First-principles data

crystal, symmetry, method, result, experiment
cubic FeNi2S4, "Fd-3m, #227", r²SCAN, cell volume per atom 16 Å³ per atom, volume = 15.14 Å³/atom (diffraction)
GeSi15, P-1, r2SCAN with spin–orbit coupling, SO split-off energy 0.063 eV; spin splitting of the valence band 0.00 meV; valence-band spin-splitting coefficient α 0.00 eV Å; conduction-band spin splitting Δc 0.00 meV; conduction band spin splitting parameter αc 0.00 eV Å, -
rhombohedral ReNb4, "R-3m, #166", r²SCAN, average Bader charge of Nb 0.41 e; average Bader charge of Re -1.62 e, -
monoclinic BaBi2CoO10P2, "P21/c, #14", r2SCAN+U, magnitude of ms(Co) with SOC 2.63 μ_B; total spin mag. moment incl. SO coupling 3.00 μB per formula unit, -
orthorhombic InK2Sb, "Pbcm, #57", r2SCAN+rVV10, N(EF) with SOC 0.08 per eV per atom, -
hexagonal SnRh3, "P63/mmc, #194", r²SCAN, average QTAIM atomic volume of Rh 15.4 Å3; average QTAIM atomic volume of Sn 14.3 Å3, -
tetragonal GaMg2AgSe4, "I-42m, #121", r2SCAN+rVV10, effective hole mass parallel to the ab plane 1.9 m_e; hole eff. mass (c direction) 2.3 m_e, -
monoclinic HfSc2Cs2Se6, "C2/m, #12", r2SCAN+rVV10, hole effective mass along the a axis 0.38 m_e; effective mass of holes in the b direction 0.39 m_e; effective mass of holes along c* 26 m_e, -
6H-Ru2LuBa3O9, -, HSE06, "calculated smallest direct band-gap energy Eg,dir 1.66 eV", -
tetragonal RuMnYC2, "I-4m2, #119", r²SCAN, 2p-projected electron count per C site in the occupied bands 3.3; EF-referenced center of mass of the occupied C 2p partial DOS -4.59 eV, -
monoclinic K3CmV2O8, "P21/m, #11", r²SCAN, 3p-projected electron count per K site in the occupied bands 6.0; centroid of the occupied K 3p PDOS (E_VBM = 0) -11.99 eV; Cm 6d electron count per atom (filled states) 1.1; mean energy of filled Cm 6d states referenced to the top of the valence band -3.06 eV; Cm 5f electron count per atom (filled states) 7.1; mean energy of filled Cm 5f states referenced to the top of the valence band -0.62 eV, -
La4P2SeCl, P2/m, r2SCAN+rVV10, optical reflectivity R at 450 nm 22 %; optical reflectivity R at 550 nm 12 %; optical reflectivity R at 633 nm 9 %; optical reflectivity R at 650 nm 14 %, -
tetragonal In4ZrY3, "P4/mmm, #123", r²SCAN, total magnetic moment per atom 0.1 μ_B/atom, -
tetragonal NiCoBaAs2, "I-4m2, #119", r²SCAN, EFG tensor eigenvalue Vzz for Ba -6.68 ×10²¹ V/m²; EFG asymmetry (Ba) 0.01; abs(CQ) for Ba 38.1 MHz; highest NQR transition frequency for Ba 19.0 MHz; EFG tensor eigenvalue Vzz for Co -1.93 ×10²¹ V/m²; EFG asymmetry (Co) 0.01, -
monoclinic SnFr2Te2Se, "C2/m, #12", r2SCAN+rVV10, centroid of the occupied Te 5p PDOS (E_VBM = 0) -0.83 eV; 4p-projected electron count per Se site in the occupied bands 4.7; centroid of the occupied Se 4p PDOS (E_VBM = 0) -2.06 eV, -
orthorhombic Zn4Mg9Y11, "Cmmm, #65", r²SCAN, dNN(Y–Zn) 2.96 Å; dNN(Mg–Zn) 3.04 Å; dNN(Y–Mg) 3.25 Å, -
T2-Nb5SiB2, -, r²SCAN, niobium 4d density of states at the Fermi energy per eV per niobium atom 0.49; silicon 3p density of states at the Fermi energy per eV per silicon atom 0.055; boron 2p density of states at the Fermi energy per eV per boron atom 0.10, -
C9H7AgN2, P21, r2SCAN+rVV10 shifted to the HSE06 gap, "threshold energy for direct absorption of 1 per micrometer 3.79 eV; calculated absorption onset relative to the band gap 0.02 eV; threshold energy for direct absorption of 10 per micrometer 4.01 eV; direct absorption coefficient at 589 nm 0.00 per μm; ideal solar cell efficiency η (thickness L = 0.5 μm, direct absorption) 0.3 %", -
monoclinic SnPbLi2SeS3, "Cm, #8", r²SCAN, density-of-states mass of conduction electrons 1.1 m_e; effective density of states in the conduction band at room temperature 2.8e+19 cm⁻³; energy separation to the next conduction band 0.72 eV; hole effective mass mh* 0.72 m_e; mh* (DOS) 2.6 m_e; Nv at room temperature 1e+20 cm⁻³, -
In3SnS6, P21/m, r2SCAN+rVV10, 3p-projected electron count per S site in the occupied bands 4.6; EF-referenced center of mass of the occupied S 3p partial DOS -2.80 eV, -
rhombohedral Zn9LaSr2, "R-3m, #166", r²SCAN, DOS at EF 0.47 per eV per atom, -
monoclinic Co2NiTe4, "C2/m, #12", r²SCAN, abs(CQ) for Co 11.8 MHz; highest NQR transition frequency for Co 2.52 MHz, -
Rb3Bi2Cl6F3, P-3m1, r2SCAN shifted to the HSE06 gap with spin–orbit coupling, n∞ 1.82; electronic part of the relative permittivity (εel) 3.32; 589 nm refractive index 1.88; Δn (long-wavelength limit) 0.020; double refraction for 589 nm light 0.024; Abbe's number 16, -
orthorhombic Ga3PdHf4, "Pmm2, #25", r²SCAN, σ_abs/V for a small spherical nanoparticle in water at λ = 400–700 nm 19 μm²/μm³; σ_abs/V for a small spherical nanoparticle in water at λ = 700–1350 nm 6.1 μm²/μm³, -